We ran DFT (r2SCAN) on ordered CdSe₀.₅Te₀.₅ (No. 156) and found that its calculated energy band gap is 0.66 eV.

When a 2D sheet of SnSb₂S₂Te₂ (No. 160) (2 layers thick) is calculated with rev-vdW-DF2, the average nearest-neighbour interatomic distance is 2.889 Å, the thickness d from the bottommost to the topmost atom is 23.45 Å and the average spacing between adjacent layers is 13.20 Å.

When a sheet of WMo3SSe7 (Cm) (2 layers) is calculated with PBE+D3(BJ) (remark: doubtful), the E_vac − E_VBM is 5.13 eV.

When a 2D sheet of Sb₂S₃ (No. 166) (3 layers thick) is calculated with optB88-vdW, the electron effective mass m* is 0.15 mₑ.

When the (11-20) surface of 2H-AgCoO2 (P63/mmc) (5.8 Å film) is calculated with DFT (PBE), the E_vac − E_VBM is 4.49 eV.

When the (001) surface of Cs2O (Pnnm) (10.5 Å film) is calculated with PBEsol+D3(BJ), the calculated energy band gap is 0.36 eV. Measurements on Cs2O (R-3m) find a band gap of 2.1 eV (n-type, approximate).

When Li4PtPdGa2 (R3m) is calculated with DFT (PBEsol), the electronic density of states near the Fermi level (within about 0.4 eV) is 0.327 states/eV per atom.

We ran PET-OMat-S (machine-learned potential) on the ordered KCl₀.₆Br₀.₄(100) surface (No. 71) (4.5 Å thick film) and found that its E_surf is 0.20 J m-2.

When a (100) slab of vanadium cobalt nickel silicide (VCoNiSi₆) (No. 107) (5.4 Å thick film) is calculated with DFT (PBE) (remark: doubtful: the cell's symmetry or starting geometry may have kept it from a lower structure), the average nearest-neighbour interatomic distance is 2.342 Å, the geometric slab thickness excluding atomic radii is 3.754 Å and the smallest interatomic separation is 2.266 Å.

When sodium copper fluoride (Na₂CuF₄) (No. 14) is calculated with DFT (LDA), the calculated energy band gap is 0.67 eV.

When ordered ZnSe₀.₅Te₀.₂₅S₀.₂₅ (No. 121) is calculated with DFT (LDA), the hole eff. mass (directional harmonic avg.) is 0.255 mₑ, the Voigt–Reuss–Hill shear modulus is 31.14 GPa, the Hill-averaged Young's modulus is 81.38 GPa, the highest Γ-point phonon frequency of the simulation cell is 309.8 cm⁻¹, the isotropic Poisson ratio (VRH) is 0.307 and the polycrystalline P-wave velocity is 4.519 km/s.

When the B1 ZnO(001) surface (8.5 Å thick film) is calculated with DFT (PBEsol), the E_surf is 0.75 J m-2.

When the (001) surface of Cd (I4/mmm) (10.1 Å film) is calculated with DFT (PBEsol), the E_surf is 0.92 J m-2. When Cd (phase not stated) is measured, the mean surface energy is 0.67 J/m² (573 K).

We ran PBEsol+D3(BJ) on ordered Mg₀.₁₂₅Cd₀.₃₇₅Hg₀.₂₅Zn₀.₂₅Te (No. 5) and found that its formation energy per atom is -0.19 eV atom⁻¹.

When the (110) surface of cubic BAs (F-43m) (15.3 Å film) is calculated with RPBE, the E_vac − E_VBM is 5.01 eV.

When the 3R-CuInO₂(112̄0) surface (5.0 Å thick film) is calculated with revPBE, the electron affinity χ is 3.87 eV.

We ran DFT (r2SCAN) on the β-LiAg(110) surface (No. 221) (11.2 Å thick film) and found that its calculated energy band gap is 0.00 eV.

We ran WC on gallium scandium aluminum oxide (Ga₄Sc₃AlO₁₂) (No. 1) (remark: doubtful: it includes the strain energy of another functional's geometry) and found that its alloy formation enthalpy from the Cm parent compounds GaAlO₃ and GaScO₃ is -15.24 meV atom⁻¹.

When Mn2NiAuSb2 (R3m) is calculated with DFT (PBEsol), the lattice parameter a is 4.281 Å, the lattice parameter c is 21.33 Å, the density is 8.961 g/cc, the average nearest-neighbour interatomic distance is 2.550 Å and the smallest interatomic separation is 2.474 Å.

We ran DFT (PBEsol) on half-Heusler ScAuSn (No. 216) and found that its Voigt–Reuss–Hill shear modulus is 49.82 GPa, its Hill-averaged Young's modulus is 128.5 GPa, its c11 is 150.7 GPa, its c12 is 77.15 GPa, its c44 is 61.04 GPa and its isotropic Poisson ratio (VRH) is 0.289.

When a 2D sheet of ordered GeS₀.₅Se₀.₅ (No. 11) (1-layer) is calculated with DFT (r2SCAN), the calculated energy band gap is 1.52 eV. As measured, bulk GeS0.5Se0.5 (alloy, Pnma) has a band gap of 1.28 eV (optical absorption).

We ran r²SCAN+D3(BJ) on the V(S)× defect in ordered CdS₀.₂₅Se₀.₅Te₀.₂₅ (No. 156) (32-atom supercell, referenced to the pure elements) (remark: doubtful: it includes the strain energy of another functional's geometry) and found that its ΔEf is 3.24 eV.

When the (001) surface of YNbO4 (P2/c) (5.3 Å film) is calculated with PBE0@PBE, the electron affinity χ is 2.02 eV.

We ran LDA+U on the PtCoO₂ delafossite(112̄0) surface (8.4 Å thick film) and found that its electronic density of states near the Fermi level (within about 0.2 eV) is 0.367 states/eV per atom.

When a 2D sheet of TiSSe is calculated with DFT (PBEsol), the work function is 5.45 eV.

When a (11-20) film of InGaNAs (about 7 Å thick (on the ordered crystal's own axes), with P for the outermost As) is calculated with DFT (PBEsol), the E_vac − E_VBM is 4.62 eV.

We ran PET-OMat-S (machine-learned potential) on vanadium molybdenum nitride (VMoN₂) (No. 156) and found that its bulk modulus B0 is 343 GPa.

We ran DFT (PBEsol) on a (101̄1) slab of Au₂In₃Sn intermetallic (No. 166) (12.0 Å thick film) and found that its average nearest-neighbour interatomic distance is 2.795 Å, its geometric slab thickness excluding atomic radii is 11.48 Å and its smallest interatomic separation is 2.685 Å.

We ran DFT (PBEsol) on Hf₂Zr₂CN₃ (No. 164) and found that its formation energy per atom is -1.66 eV atom⁻¹.

We ran PBE+D3 on the V(Mg)× defect in ordered Mg₀.₅Cd₀.₅SnO₃ (No. 146) (40-site supercell) and found that its total magnetization of the cell is 2 μB and its largest local spin magnetic moment μ_spin is 0.169 μB.

When N substituting for O in CdIn2O4 (I41/amd) (1 in 16) is calculated with DFT (PBEsol), the total magnetization of the cell is 0.999 μB and the largest local spin magnetic moment μ_spin is 0.412 μB.

We ran DFT (r2SCAN) on Sn2Si4C5Ge (Cm) and found that its average volume per atom is 13.5 A^3/atom.